According to hybrid DFT (HSE06), orthorhombic Ti₅Ga₃ in Cmmm, No. 65 has a volume per atom of 15.9 Å^3/atom. As measured, Ti5Ga3 (P63/mcm) has a volume of 16.55 Å³/atom (diffraction).

At the hybrid DFT (HSE06) level, Ce2PdPt5Al4 in Cmmm (remark: doubtful) shows a formation energy per atom of -1.33 eV per atom.

At the hybrid DFT (HSE06) level, antiperovskite Sc₃PbB shows a calculated energy gap of 0.00 eV.

At the DFT-PBEsol level, L12 TiCo₃ shows a lattice parameter a of 3.553 Å, a density of 8.315 g/cc, an avg. NN distance rNN of 2.513 Å, a shortest center-to-vertex distance in the Ti coordination polyhedron of 2.513 Å and a distance from titanium to the furthest atom in its first coordination sphere of 2.513 Å. As measured, it has a = 3.612 Å (295 K).

According to vdW-DF-C09, trigonal Ge₃SeTe₂ in P3m1, No. 156 has an incompressibility of 54 GPa.

At the DFT-PBEsol level, tetragonal Sr₂Ni₃ZnGa₄ in P4̄m2, No. 115 shows a formation energy per atom of -0.37 eV per atom.

According to DFT (r2SCAN), inverse Heusler Mn₂CoAl (+1.8% [110]/[001] shear strain) (remark: doubtful) has an elastic strain energy of 1.510 meV/atom and a shear stress σs of 2.043 GPa.

According to EAM (force field), tetragonal ZrPt₆Ag in P4/mmm, No. 123 (under biaxial strain of +2.4% in the (001) plane) has an elastic strain energy of 4.426 meV/atom and a direction-averaged in-plane stress σip (positive for tension) of 1.600 GPa.

According to hybrid DFT (HSE06), B1 InSb (at p = 1 GPa) has a calculated energy gap of 0.00 eV. Experimentally, InSb (F-43m) at ambient pressure has a band gap of 0.16 eV.

At the DFT-PBEsol level, cubic ZrNb₃N₄ in Pm3̄m, No. 221 shows a volume per atom of 10.8 Å^3/atom.

According to r2SCAN+rVV10, orthorhombic CS₂ in Cmce, No. 64 (at p = 2 GPa) has a volume per atom of 21.4 Å^3/atom.

According to WC, MnNiGa2 in P4/mmm has an orbital part of the moment on the most strongly magnetic element of 0.030 μB.

At the hybrid DFT (HSE06) level, tetragonal Mg₇MnO₈ in P4/mmm, No. 123 (-1% uniaxial deformation along [110]) shows a calculated energy gap of 2.30 eV.

According to hybrid DFT (HSE06), Ba2Cl3Br in P-3m1 has a calculated direct gap Eg,dir of 4.989 eV and a hole conductivity effective mass (directional harmonic mean) of 1.061 m_0.

At the DFT-PBEsol level, ScNi4Zn in F-43m shows a volume per atom of 12.3 Å^3/atom.

According to r2SCAN+SOC, tetragonal Mg₂TiNbIr₂Zn₂ in P4̄m2, No. 115 has a DOS within ~0.2 eV of EF of 0.593 states/eV per atom.